1. tungsten diarsenide (WAs2) (space group C2/m): DFT-r2SCAN volume 17.0 Å³/atom
2. LaMn2Zn3 (space group Cmcm): DFT-PBE lattice constant a 10.26 Å, lattice constant b 8.440 Å, lattice constant c 5.210 Å
3. AlGaP2 (space group R3m): DFT (LDA) shear modulus (Hill average) 50.85 GPa, Young's modulus (Hill average) 126.3 GPa, elastic constant C11 155.1 GPa, elastic constant C12 48.26 GPa, elastic constant C13 34.55 GPa
4. GaAlO3 (space group R-3), -1% uniaxial strain along [11-20]: MACE-MPA-0 (machine-learned potential) volume 9.3 Å³/atom
5. Lu4HfO4Se4 (space group C2/m): DFT-PBEsol calculated smallest direct gap 0.912 eV
6. Al2Cu3O6Y (space group C2/m): MACE-MPA-0+D3(BJ) (machine-learned potential) bulk modulus 150 GPa
7. antiperovskite AlCLa3, -3% biaxial strain in the (001) plane: DFT-PBE density 5.616 g/cm³, mean distance to the nearest neighbour 2.757 Å, shortest distance from C to its first shell of neighbours 2.523 Å, longest distance from C to its first shell of neighbours 2.646 Å, strain normal to the (001) plane 1.710 %
8. Sc2O3 (space group R-3c): PET-MAD-S 1.6 (machine-learned potential) volume 11.7 Å³/atom; vs experiment: Sc2O3 (Ia-3): volume 11.96 Å³/atom (diffraction)
9. rhombohedral germanium telluride, -0.8% biaxial strain in the (11-20) plane: HSE03 calculated band gap 0.43 eV; vs experiment: unstrained GeTe (R3m): optical gap 0.5 eV
10. Ba2Ta2O7 (space group Imma), +0.75% biaxial strain in the (010) plane: DFT-PBE energy relative to the unstrained cell 1.075 meV/atom, mean in-plane stress, positive in tension 1.716 GPa
11. Al2BN3, two-dimensional crystal: DFT-PBEsol calculated band gap 3.31 eV
12. AlB3N3P (space group P3m1): DFT-PBE density of states within about 0.2 eV of the Fermi level 0.094 states/eV per atom